r2SCAN+rVV10 predicts that orthorhombic Rb5ErO4 (Pmmn) has a formation energy from the elements of -1.88 eV per atom.
r2SCAN+rVV10 predicts that orthorhombic LaTiO3 (Pnma) has a theoretical density of 6.33 g/cc, an energy relative to competing phases of -26 meV per atom, a cohesive energy per atom of 7.13 eV per atom and an electronic density of states at the Fermi level N(E_F) of 0.13 per eV per atom.
r2SCAN predicts that monoclinic Sc8As4S3 (C2/m) has a net magnetization of 0.00 μB/atom.
HSE06 gives HoAsO4 (I41/amd) a formation energy from the elements of -2.51 eV per atom.
r2SCAN predicts that the (021) surface of La2Pt4Cu3 (Cmce) has a work function φ of 4.24 eV.
r2SCAN gives rhombohedral Fe8Ga (R-3) an E_p,mid/E_p,max of the three principal plasma energies of 1, a solar absorptance α_s (flat surface) of 38 %, a T_vis (daylight, 200 nm thick film) of 0.00 %, a LSPR quality factor −ε′/ε″ (λ = 555 nm) of 0.16, a spectral reflectance at 555 nm of 55 % and a reflectance difference between polarizations at 555 nm of 3 points.
HSE06 gives monoclinic CdSnSbP (Cc) a calculated band-gap energy of 0.59 eV.
r2SCAN predicts that CdAlSbTe (Pmn21) (gap: own, wavelength: 589, thickness: 500) has a calculated absorption onset offset E_onset − E_g of 0.13 eV, a calculated Kane energy E_P of the lowest direct interband transition of 4.52 eV, a 589 nm refractive index of 3.46 and a birefringence Δn at 589 nm of 0.110.
r2SCAN predicts that tetragonal Ag2HgSiS4 (I-42m) has an Allen–Dynes log-average phonon frequency (0.1 holes/atom, r2SCAN) of 8.3 meV.
In the lab, YVO4 (I41/amd) shows a thermal conductivity of 8.9 W/(m K) (in the basal plane, 295 K, quasi-one-dimensional flash method). r2SCAN gives zircon-type yttrium vanadate (temperature: 300) a max. principal κ_L (300 K, BTE, r2SCAN) of 11.56 W/m·K, a lattice contribution to the thermal conductivity at 300 K (directional average, single isotope per element, r2SCAN + BTE) of 9.28 W/m·K, a r2SCAN BTE 4ph share of heat-carrying phonon scattering at T = 300 K of 7.6 %, a phonon MFP at 50% of cumulative κ_L at 300 K from the Boltzmann transport equation with r2SCAN of 25.0 nm, a κ_lat along the a axis at 300 K from the phonon Boltzmann equation in r2SCAN of 8.13 W/m·K and a r2SCAN lattice thermal conductivity κ_L in the b direction at 300 K from the phonon Boltzmann equation of 8.13 W/m·K.
Boltzmann equation in r2SCAN gives trigonal Mg4As2O9 (P-3c1) a fraction of the phonon thermal conductivity carried by interband tunneling at 300 K (r2SCAN BTE) of 6.53 %, a ratio of κ_L in the most conductive direction to that in the least conductive at 300 K (Boltzmann transport, r²SCAN) of 1.04, a minimum principal component of κ_ph(300 K) from the BTE at the r²SCAN level of 10.43 W/m·K, a mean fractional phonon linewidth at T = 300 K from r²SCAN Boltzmann transport calculations of 1.40 %, a Tr(κ_L)/3 at 300 K from DFT (r2SCAN) and the Boltzmann transport equation of 10.69 W/m·K and an average lattice thermal conductivity at 300 K for a grain size of 20 nm (r2SCAN) of 4.02 W/m·K.
r2SCAN gives a bcc elemental terbium(211) slab an E_surf of 0.75 J/m².
r2SCAN+U gives Ce3VO6 (P21/c) a shear modulus of 46 GPa and an elastic modulus (E) of 124 GPa.
r2SCAN predicts that hexagonal BaAl12O19 (P6_3mc) has a B_0 of 206 GPa.
r2SCAN+U gives Magnéli phase V6O11 a calculated band-gap energy of 0.39 eV.
r2SCAN+rVV10 predicts that tetragonal Cd2AsI (I-42d) (temperature: 300) has a c-axis κ_lat at 300 K from first-principles Boltzmann transport (r²SCAN) of 0.70 W/m·K.
r2SCAN predicts that chalcopyrite lithium gallium ditelluride has a B_0 of 30 GPa.
r2SCAN+rVV10 gives the (100) surface of Na2SnS2 (Pbcn) an E_surf of 0.24 J/m².
r2SCAN+rVV10 predicts that a monoclinic Mg3Te2Se(010) slab (Cc) has an E_surf of 0.51 J/m².
r2SCAN, from the optical spectrum gives orthorhombic TaSe5 (Cmcm) a Drude plasma frequency of 3.54 eV.
isotropic Eliashberg theory in r2SCAN predicts that cubic Zr3TaC4 (Pm-3m) has a superconducting transition temperature from isotropic Eliashberg theory of 1.6 K.
r2SCAN gives trigonal Ag3O (P-31m) a width of the energy window where the principal components of Re ε differ in sign of 0.00 eV, a CIE 1976 a,b chroma of 4, a L* value of 69, an a* of 0.00, a b* of -4 and a minimum plasma frequency over polarization directions of 1.60 eV.
r2SCAN predicts that rhombohedral NaGd4S5 (R-3m) has a shear modulus of 41 GPa and an elastic modulus (E) of 102 GPa.
Meep, on r2SCAN gives orthorhombic Sc2Cu5Al5 (Pmmm) a wire-grid polarizer extinction ratio at 365 nm of 33.2 dB and a wire-grid transmission for the passed polarisation at 365 nm of 66 %.